At the r²SCAN+rVV10 level, As$_{4}$SSe [P-3m1] shows a volume per atom of 22 Å³/atom.
At the PET-OMat-S (machine-learned potential) level, NbV$_{3}$ [Cmcm] shows a volume per atom of 15 Å³/atom.
According to BEEF-vdW, CaGe$_{2}$IrMn [I-4m2] has a volume per atom of 18 Å³/atom.
At the PBEsol level, LN-type zinc tin trioxide (+3.6% [1-100] uniaxial strain) shows a volume per atom of 11 Å³/atom.
According to BEEF-vdW, PI$_{5}$ (phosphorus(V) iodide) [P4/nmm] (pressurized to 4 GPa) has a volume per atom of 35 Å³/atom.
At the HSE06+D3 level, C4OS5 [Pc] (at 2 GPa) shows a volume per atom of 17 Å³/atom. As measured, C4OS5 (Pc) at ambient pressure has a volume of 18.66 Å³/atom (294 K, diffraction).
At the r2SCAN level, TiMoCN [R3m] (at 3 GPa) shows a volume per atom of 10 Å³/atom.
At the PBEsol level, Ni$_{5}$Zn [Cmmm] (-1.5% [100] uniaxial strain) shows a volume per atom of 11 Å³/atom.